Benchmark for double perovskite Sr2NiReO6

Lattice constant a. Experiment gives 5.545 Å (neutron diffraction). Calculations give 5.514 Å with r²SCAN.

Volume. Experiment gives 12.17 Å³/atom (diffraction). Calculations give 12.58 Å³/atom with PET-OMat-S (machine-learned potential), 12.11 Å³/atom with r²SCAN, 12.18 Å³/atom with r2SCAN+U and 12.06 Å³/atom with r2SCAN+U+rVV10.

Lattice constant c. Experiment gives 7.918 Å (neutron diffraction). Calculations give 8.019 Å with r²SCAN.